At the LDA on rescaled PBEsol geometries level, a (465)-oriented surface of nickel in Fm3̄m, #225 (stepped surface with (111) terraces, unreconstructed) (remark: not checked against measurements) shows a workfunction of 5.27 eV. Experimentally, Ni (fcc, Fm-3m) has a work function of 5.21 eV (He I UPS).
According to PBEsol, a triangular Co_6 island on the (0001) face of cobalt metal in P6₃/mmc, #194 (non-reconstructed, single atomic layer continuing the substrate stacking, 6×6 surface unit cell, A-step terminated (square microfacets)) has a workfunction of 4.65 eV.
According to RPBE on rescaled PBEsol geometries, a (210)-oriented surface of iridium in Fm3̄m, #225 (stepped surface with (110) terraces, unreconstructed) (remark: not checked against measurements) has a workfunction of 4.84 eV. In experiments on Ir (fcc, Fm-3m), the work function is 5 eV (single crystal, (210) face, field emission).